First-principles data

Formula, Symmetry, Case, expt., Method, Remark, Result
K2AlF5, P4/mmm, -, "K2AlF5 (K2AlF5-3, orthorhombic Pbcn): density 2.97 g/cm³ (single crystal, 293 K, X-ray density, single-crystal X-ray diffraction)", r2SCAN, -, ρ 2.59 g/cc; formation energy with respect to competing phases 10 meV/atom; crystal binding energy relative to isolated atoms 4.72 eV/atom
cubic ThO2, -, -, -, r2SCAN, -, magnetic moment 0.00 μB/atom
Cu3TeS2(20-1) surface, C2/m, -, -, r2SCAN, -, work function Φ 5.18 eV
RuIr3O8, Immm, -, -, r2SCAN, -, TDDFT absorption depth at 30.4 nm 11.4 nm; TDDFT absorption depth at 58.4 nm 6.4 nm; R(30.4 nm) from TDDFT 2.24 %; R(58.4 nm) from TDDFT 13.0 %
Y5Sb4S, I4/m, -, -, r²SCAN+rVV10, -, modulus of rigidity (G) 45 GPa; elastic modulus 110 GPa
Tb2Fe3Al, R-3m, -, -, r2SCAN, -, "second-highest principal plasma energy divided by the highest 0.87; solar absorption efficiency of a flat surface 41 %; T_vis (daylight, 10 nm thick film) 20 %; negative of the ratio of the real to the imaginary part of the permittivity at 633 nm 0.05; reflectance (633 nm) 56 %; difference in %R between polarizations (λ = 633 nm) 4 points"
chalcopyrite-type LiPN2(100) surface, -, -, -, r2SCAN, -, surface energy 2.34 J/m²
BaSr3Ti4O12, P4/mmm, -, -, HSE06, -, magnetic moment 0.00 μB/atom
La2(CN2)NCl, Cmmm, -, -, r2SCAN, -, "lattice thermal conductivity along the most conductive direction at 300 K (BTE, r2SCAN) 5.97 W m⁻¹ K⁻¹"
TiV2C3, C2/m, -, -, r2SCAN, -, magnetic moment 0.00 μB/atom
La2PdSe3, Pnma, -, -, r²SCAN+rVV10, -, formation energy per atom -1.92 eV/atom
CaY2BeO5, Pna2_1, -, -, r2SCAN, -, modulus of rigidity (G) 88 GPa; elastic modulus 223 GPa
La4ZnTe3, Pm-3m, -, -, r²SCAN+rVV10, -, formation energy per atom -1.43 eV/atom
ZnInAlTe4, I-4, -, -, r2SCAN, -, formation energy per atom -0.54 eV/atom
CdGaPS, R3m, -, -, HSE06+D3, -, V/N 21.8 A^3/atom
BaLa2ZnS5, I4/mcm, -, -, r2SCAN, -, "lattice thermal conductivity along the most conductive direction at 300 K (BTE, r2SCAN) 1.40 W m⁻¹ K⁻¹"
calcium ferrite-type MgAl2O4, -, -, "MgAl2O4 (Fd-3m): thermal conductivity 19 W/(m K) (295 K); MgAl2O4 (spinel, Fd-3m): thermal conductivity 0.15 W/(cm K) (single crystal, 298 K)", r2SCAN, -, "κ_lat along the a axis at 300 K from the phonon Boltzmann equation in r2SCAN 5.95 W m⁻¹ K⁻¹; component of the lattice thermal conductivity tensor along b at 300 K (DFT-r2SCAN, BTE) 16.11 W m⁻¹ K⁻¹; phonon thermal conductivity along the c axis at 300 K from r2SCAN Boltzmann transport calculations 6.24 W m⁻¹ K⁻¹; cutoff MFP giving half of the total lattice thermal conductivity at 300 K by the BTE with the r2SCAN meta-GGA 10.2 nm; direction-averaged phonon thermal conductivity of the isotopically pure crystal at 300 K from the Boltzmann transport equation with r2SCAN 9.53 W m⁻¹ K⁻¹; four-phonon scattering rate of heat-carrying phonons normalized to their total rate at 300 K (Boltzmann equation, r2SCAN functional) 11.6 %"
Cs2AgNbS4, Fddd, -, -, HSEsol, -, theoretical smallest valence-to-conduction band separation at the same k-point 3.30 eV; theoretical band gap with SOC 3.18 eV; ρ 3.88 g/cc; formation energy with respect to competing phases -40 meV/atom
Hg3GeO4, P1, -, -, HSE06, -, theoretical E_gap 2.81 eV
MgZn3O4, Cm, -, -, r²SCANh, -, static dielectric constant ε_0 7.6
Ca2InGe2, P4/mbm, gap: HSE06, -, "Meep, on r²SCAN", -, two-pitch best-focus delta of the mask 12.5 nm; contrast of the reticle's dense line/space pattern 93.6 %
La4N3F, Pm-3m, spin-orbit: if heavy, -, "phonons alone in r²SCAN, at 300 K", -, "phonon-limited electrical resistivity at 300 K 39.57 uOhm cm; r2SCAN electron mean free path at 300 K, including any spin-orbit correction 4.4 nm"
TiV2N, P4/nmm, -, -, r2SCAN, -, B_0 200 GPa
Y3Pt4Ge6, P2_1/m, -, -, "r²SCAN, for the best-conducting or the mean polarisation", above a zero of ε1 at 1.51 eV that is too damped to count, energy of the lowest-lying plasmon mode for the most conducting or the mean polarization 16.73 eV